Within AM05+SOC, zinc-blende CdTe (F-43m) (-1% biaxial strain in the (110) plane) is found to have a V/N of 34.4 Å3/atom. Measurements on unstrained CdTe (F-43m) find a volume of 34.01 Å³/atom (diffraction).
Within SevenNet-0 (machine-learned potential), anti-NiAs-type NbN is found to have a V/N of 11.0 Å3/atom. In experiments on it, the volume is 10.55 Å³/atom (diffraction).
zinc-blende BP (F-43m) (-1% uniaxial strain along [110]) was studied in GFN1-xTB (tight binding), where its V/N equals 11.9 Å3/atom. When unstrained BP (F-43m) is measured, the volume is 11.77 Å³/atom (diffraction).
hexagonal ReB2 (P63/mmc) (at 4 GPa) was studied in DFT (PBE), where its V/N equals 9.1 Å3/atom. Experimentally, ReB2 (P63/mmc) at ambient pressure has a volume of 9.08 Å³/atom (diffraction).